First-principles data

[DFT (PBE)] ordered NiGe0.5Si0.5 in P2_1/m, (010) slab, film thickness 5.1 Å: work function = 4.50 eV
[revPBE] PdAl2O4 in Fd-3m (remark: doubtful: it includes the strain energy of another functional's geometry): formation energy = -1.76 eV/atom
[r2SCAN+rVV10] TiIrBr6 in C2: largest spin moment on one atom = 0.914 μB
[DFT (PBEsol)] Li3AlGa2O6 in C2/m: hole mass (harmonic mean over directions) = 1.617 m_e, shear modulus (Hill average) = 88.33 GPa, Young's modulus (Hill average) = 218.5 GPa, highest zone-centre vibration of the computed cell = 603.2 cm⁻¹, energy of mixing from LiAlO2 and LiGaO2 in the R-3m structure = 7.138 meV/atom, Poisson's ratio (Hill average) = 0.237
[DFT (PBEsol)] Ta3Co3Ge2Si in P-62m: formation energy = -0.49 eV/atom
[PBE0@PBE] ordered Hf0.5Zr0.5O2 in P2_1/m, (010) slab, film thickness 5.4 Å: calculated band gap = 5.47 eV
[DFT (PBE)] cubic CsPbBr3 in Pm-3m: formation energy = -1.40 eV/atom
[rev-vdW-DF2] HfPtSe4 in P-3m1, Sb substituting for Se (next to 3 Pt), 6.25% Sb: density of states within about 0.4 eV of the Fermi level = 0.310 states/eV per atom
[HSE06@PBE] alpha-PbO in P4/nmm: calculated band gap = 2.01 eV; vs experimental value: band gap 1.92 eV (α-PbO litharge, tetragonal)
[DFT (PBEsol)] HfOS in P213: formation energy = -2.68 eV/atom
[DFT (LDA)] ordered In0.5Ga0.5Sb in P3m1, neutral In-on-Ga antisite (site 3 of 3), 36-atom supercell: calculated gap between filled and empty levels = 0.000 eV
[DFT (PBEsol)] CdHgZnS3 in P3m1, (11-20) slab, film thickness 6.0 Å: ionization energy = 5.83 eV
[PET-OMat-S (machine-learned potential)] NbCo2Al in P4/mmm, neutral Al-on-Co antisite, 32-atom simulation cell, with respect to the elemental phases: formation energy = 0.43 eV
[DFT (PBEsol)] ordered Ga0.5Al1.5S3 in Cm, (010) slab, film thickness 7.2 Å: mean distance to the nearest neighbour = 2.233 Å, distance between the film's outermost nuclei = 6.002 Å, shortest distance between two atoms = 2.186 Å
[DFT (PBEsol)] hexagonal CdTe, (11-20) slab, film thickness 4.6 Å: calculated band gap = 2.29 eV; vs experimental value: CdTe (P63mc): band gap 1.47 eV (film, UV-Vis absorption)
[vdW-DF-C09] Nb5W3Se8S8 in P1 (remark: doubtful): density of states within about 0.4 eV of the Fermi level = 0.508 states/eV per atom